Computed values

At the r²SCAN level, SrNiAuZn (space group R3m) shows a volume of 21.5 Å³/atom.
Measurements on Sr2GeSe4 (Ama2) find a = 10.284, b = 10.543, c = 7.411 Å (X-ray diffraction, on the paper's own axes). Measurements on unstrained Sr2GeSe4 (orthorhombic, Ama2) find a density of 4.66 g/cm³ (calculated from lattice parameters). At the r²SCAN level, γ-Sr2GeSe4 (-2.25% (001) biaxial strain) shows a lattice constant a of 10.13 Å, a lattice constant b of 10.42 Å, a lattice constant c of 7.581 Å, a density of 4.679 g/cm³, a mean distance to the nearest neighbour of 2.552 Å and a shortest distance from Se to its first shell of neighbours of 2.358 Å.